First-principles data

DFT (r2SCAN) predicts that CaCoF4 (calcium cobalt fluoride) in I41/a has a volume per atom of 12.5 A^3/atom.
PET-OMat-S (machine-learned potential) gives the Fe-Co-Ni-Pd compound Fe2Co5Ni4Pd in C2/m a volume per atom of 11.4 A^3/atom.
DFT (r2SCAN) gives NaBi2NbO6 (sodium bismuth niobium oxide) in P21/c a volume per atom of 13.8 A^3/atom.
PET-OMAD-S (machine-learned potential) gives the Ti-Nb-Ru compound Ti3Nb2Ru5 in P2/m a volume per atom of 14.7 A^3/atom.
SevenNet-l3i5 (machine-learned potential) gives Pu4S3OF4 in I-42m a volume per atom of 19.0 A^3/atom.
PET-OMat-S (machine-learned potential) predicts that CoPSe in P213 has a volume per atom of 14.6 A^3/atom.
DFT (PBEsol) gives the Fe-Ni-Mn-Pd compound FeNiMn12Pd2 in Amm2 (remark: doubtful) a volume per atom of 10.9 A^3/atom.
r2SCAN+rVV10 predicts that the Ta-Cr compound Ta5Cr in Cmmm has a volume per atom of 16.8 A^3/atom.
Experimentally, TiCr2 (P63/mmc) has a volume of 14.05 Å³/atom (diffraction). SevenNet-l3i5 (machine-learned potential) predicts that C14 TiCr2 has a volume per atom of 13.5 A^3/atom.
MACE-MPA-0 (machine-learned potential) predicts that the V-W-Mo compound V2WMo2 in R-3m has a volume per atom of 14.9 A^3/atom.
PET-OMat-S (machine-learned potential) predicts that CaAg2SnGe (calcium silver tin germanide) in Cmcm has a volume per atom of 23.2 A^3/atom.
Experimentally, AcOBr (P4/nmm) has a volume of 22.62 Å³/atom (diffraction). DFT (PBEsol) gives AcOBr in P4/nmm a volume per atom of 22.5 A^3/atom.
When Au3Cu (Pm-3m) is measured, the volume is 17.07 Å³/atom (diffraction). PET-OMat-S (machine-learned potential) predicts that the Au-Cu compound Au3Cu in Pm-3m has a volume per atom of 16.5 A^3/atom.
hybrid DFT (HSE06) gives KLuO2 in R-3m a volume per atom of 15.4 A^3/atom.
DFT (PBEsol) gives CuTa2Sb3 (copper tantalum antimonide) in P-4m2 a volume per atom of 19.2 A^3/atom.
DFT (r2SCAN) gives Mg3ZnIn in C2/m a volume per atom of 20.6 A^3/atom.
DFT (PBEsol) predicts that AsTe in Fm-3m has a volume per atom of 25.0 A^3/atom.
DFT (r2SCAN) gives ZnAlNO in Pca21 a volume per atom of 11.0 A^3/atom.
MACE-MPA-0 (machine-learned potential) predicts that Hf5Te8 (hafnium telluride) in C2/m has a volume per atom of 29.0 A^3/atom.
DFT (r2SCAN) predicts that HfAgGe2 (hafnium silver germanide) in P4/nmm has a volume per atom of 17.7 A^3/atom.
hybrid DFT (HSE06) gives the Sc-Zr-Ru-Ir compound ScZrRuIr in Imm2 a volume per atom of 16.9 A^3/atom.
r2SCAN+rVV10 gives Sr4PbS5 in I4/mmm a volume per atom of 27.0 A^3/atom.
MACE-MPA-0 (machine-learned potential) gives Fe4CoSi (iron cobalt silicide) in P4/mmm a volume per atom of 11.4 A^3/atom.
DFT (PBEsol) gives MnFeB8 (manganese iron boride) in P2/m a volume per atom of 7.1 A^3/atom.
PET-MAD-S 1.6 (machine-learned potential) gives ordered CaAl1.5Ga2.5 in C222 a volume per atom of 19.7 A^3/atom.
DFT (PBEsol) predicts that the Ti-Nb-Ni compound TiNb5Ni9 in Cm has a volume per atom of 13.1 A^3/atom.
r2SCAN+D3(BJ) predicts that ZrSHBr in R3m has a volume per atom of 17.9 A^3/atom.
MACE-MPA-0 (machine-learned potential) gives Mg2SbPO6 in Cmcm a volume per atom of 12.6 A^3/atom.
PET-OMat-S (machine-learned potential) gives Ta4Nb2C5 (tantalum niobium carbide) in C2/m a volume per atom of 12.2 A^3/atom.
DFT (PBEsol) gives ordered Ti4Al2.5Ga0.5 in Immm a volume per atom of 15.8 A^3/atom.
PET-MAD-S 1.6 (machine-learned potential) gives the La-Y-Al compound LaYAl2 in P4/mmm a volume per atom of 25.5 A^3/atom.
SevenNet-0 (machine-learned potential) predicts that CuAgZnSiS2Te2 in C2 has a volume per atom of 24.2 A^3/atom.